LDA run on CaZn2SiAs (I4mm) finished: D(E) averaged from about 0.2 eV below to about 0.2 eV above EF = 0.303 states/eV per atom
r²SCAN run on Mo₄W₃Al (Pmmm, orthorhombic) finished: resistivity ρ at 300 K = 29 μΩ·cm
GGA-PBEsol run on Bi₃SbO₈ (P1̄, triclinic) finished: shear sound speed (polycrystalline) = 2.333 km s⁻¹, elastic Debye temperature θD = 323.6 K
MACE-MPA-0 (machine-learned potential) run on Ag₂ZnPbTe₄ (I4̄2m, tetragonal), P = 1 GPa finished: lowest zone-center optical phonon frequency (negative if imaginary) = 26.28 1/cm
GGA-PBEsol run on Ta₂AuMg (P4/mmm, tetragonal), lattice fixed to that of Ta₂AuAl finished: D(E) averaged from about 0.2 eV below to about 0.2 eV above EF = 0.604 states/eV per atom, Fermi velocity averaged over the Fermi surface = 5.151 10⁵ m/s, Drude plasma energy ħω_p averaged over directions = 5.447 eV, bare in-plane plasma frequency ωp,ab = 6.210 eV, Drude ħω_p (c-axis component) = 3.447 eV, ρ × λ (directional average) = 9.527 10⁻¹⁶ Ω m²
GGA-PBEsol run on RbKZn₂P₂ (P3̄m1, trigonal) finished: E_form = -0.4 eV/atom
r²SCAN run on Ru2AlSi (Fm-3m) finished: D(E) averaged from about 0.2 eV below to about 0.2 eV above EF = 0.390 states/eV per atom, Fermi velocity averaged over the Fermi surface = 6.679 10⁵ m/s
DD-RSH-CAM run on RbKTl₂S₂ (Pm, monoclinic) finished: computed Eg = 2.7 eV
HSE run on RuZnGa₂ (P4/mmm, tetragonal) finished: computed Eg = 0.0 eV
HSE12s run on CaAu5 (F-43m) finished: D(E) averaged from about 0.2 eV below to about 0.2 eV above EF = 0.284 states/eV per atom
GGA-PBEsol run on ordered Cd₀.₅Zn₀.₅Se (Pmc2₁, orthorhombic) finished: computed Eg = 0.8 eV [lab value: Cd0.5Zn0.5Se (alloy, F-43m): band gap 2.1 eV (experimental value quoted from Adachi's 2009 compilation)]
r2SCAN+SOC run on YAlGe (P21/m) finished: volume = 20 Å^3/atom [lab value: YAlGe (Cmcm): volume 20.31 Å³/atom (diffraction)]